DFT results

We ran SCAN on orthorhombic MnTbO₃ and found that its V/N is 11.2 Å3/atom. Experiment gives it a volume of 11.43 Å³/atom (diffraction).
When tetragonal RbH₂PO₄ is calculated with rVV10, the V/N is 13.0 Å3/atom. When RbH2PO4 (Fdd2) is measured, the volume is 13.04 Å³/atom (diffraction).
We ran B3LYP on HgSO4 (space group Pmn21) and found that its V/N is 13.7 Å3/atom. Measurements on it find a volume of 12.65 Å³/atom (diffraction).
When cubic MnKF₃ is calculated with r2SCAN+D4, the V/N is 14.6 Å3/atom. Experimentally, it has a volume of 14.70 Å³/atom (298 K, diffraction).
We ran BLYP on monoclinic Cu₂GeS₃ (space group Cc) and found that its V/N is 20.2 Å3/atom.
When TlAsSe2 (space group P21/c) is calculated with LAK (remark: it relaxed far from the starting structure), the V/N is 32.1 Å3/atom. In experiments on it, the volume is 27.29 Å³/atom (293 K, diffraction).
When InI (space group Cmcm) is calculated with DFT-r2SCAN, the V/N is 37.8 Å3/atom. Experiment gives it a volume of 37.20 Å³/atom (diffraction).
When CoBaF₄ (space group Cmc2₁) is calculated with revPBE+D3, the V/N is 15.6 Å3/atom. As measured, it has a volume of 15.02 Å³/atom (diffraction).
We ran rVV10 on δ-NaAsSe₂ and found that its V/N is 26.5 Å3/atom. In the lab, it shows a volume of 26.13 Å³/atom (diffraction).
We ran BLYP on Bi₂Ge₃O₉ (space group P6₃/m) and found that its V/N is 16.7 Å3/atom. As measured, it has a volume of 14.86 Å³/atom (diffraction).
We ran optB88-vdW on InBiBa₂Se₅ (space group Cmc2₁) and found that its V/N is 30.9 Å3/atom. When it is measured, the volume is 30.29 Å³/atom (293 K, diffraction).
When CrF2 (space group P21/c) is calculated with revPBE+D3 (remark: D3 may have made this false), the V/N is 13.4 Å3/atom. As measured, it has a volume of 12.96 Å³/atom (diffraction).
When AlB2-type VB₂ (space group P6/mmm) is calculated with DFT-PBEsol, the V/N is 7.7 Å3/atom. Measurements on VB2 (P6/mmm) find a volume of 7.93 Å³/atom (295 K, diffraction).
We ran vdW-DF-cx on crednerite (MnCuO₂) and found that its V/N is 11.3 Å3/atom. In the lab, it shows a volume of 11.38 Å³/atom (diffraction).
When hexagonal MnHoO₃ (space group P6₃cm) is calculated with vdW-DF-cx, the V/N is 12.1 Å3/atom. Experiment gives it a volume of 12.43 Å³/atom (diffraction).
We ran PBE0 on Hg3Se2Br2 (space group C2/m) and found that its V/N is 31.5 Å3/atom. When Hg3Se2Br2 (C2/m) is measured, the volume is 28.79 Å³/atom (diffraction).
When TbRbSe₂ (space group R3̄m) is calculated with rVV10, the V/N is 31.3 Å3/atom. In the lab, TbRbSe2 (R-3m) shows a volume of 30.37 Å³/atom (153 K, diffraction).
We ran r2SCAN0 on monoclinic GeP and found that its V/N is 22.9 Å3/atom. In experiments on it, the volume is 20.75 Å³/atom (90 K, diffraction).
We ran vdW-DF2 on Cr₂MgO₄ (space group Fd3̄m) and found that its V/N is 11.0 Å3/atom. As measured, it has a volume of 10.32 Å³/atom (293 K, diffraction).
When Ga₄BaSe₇ (space group Pc) is calculated with HSE06+D3, the V/N is 25.3 Å3/atom. In the lab, it shows a volume of 26.01 Å³/atom (93 K, diffraction).
When rock-salt ZrN (space group Fm-3m) is calculated with rVV10, the V/N is 12.4 Å3/atom. When it is measured, the volume is 11.99 Å³/atom (diffraction).
When α-Ti is calculated with DFT (LDA), the V/N is 16.1 Å3/atom. When it is measured, the volume is 17.66 Å³/atom (diffraction).
When L12 Al₃Sc is calculated with rev-vdW-DF2, the V/N is 17.1 Å3/atom.
When monoclinic LiBO₂ is calculated with DFT-PBE, the V/N is 9.9 Å3/atom. When it is measured, the volume is 9.26 Å³/atom (diffraction).